formula  space group  system  functional  volume [Å³ per atom]  measured
SrAgIn2Ge  I4mm  -  PET-MAD-S 1.6 (machine-learned potential)  24.8  -
ordered ZnSe0.8Te0.2  R3m  -  Stillinger-Weber (force field)  24.0  -
CdZn3O4  R3m  -1.6% biaxial strain in the (11-20) plane  HSE06  12.7  -
In2GaAlSb3As  P1  -  PET-OMat-S+D3(BJ) (machine-learned potential)  30.1  -
ZnSb2Se  R3m  -  rVV10  30.0  -
Heusler TiCu2In  Fm-3m  -  LDA  14.2  volume = 15.05 Å³/atom (diffraction)
CsVTe3  C2221  -  PBEsol  32.4  -
chalcopyrite AGS  -  -  SevenNet-l3i5 (machine-learned potential)  22.2  volume = 21.15 Å³/atom (diffraction)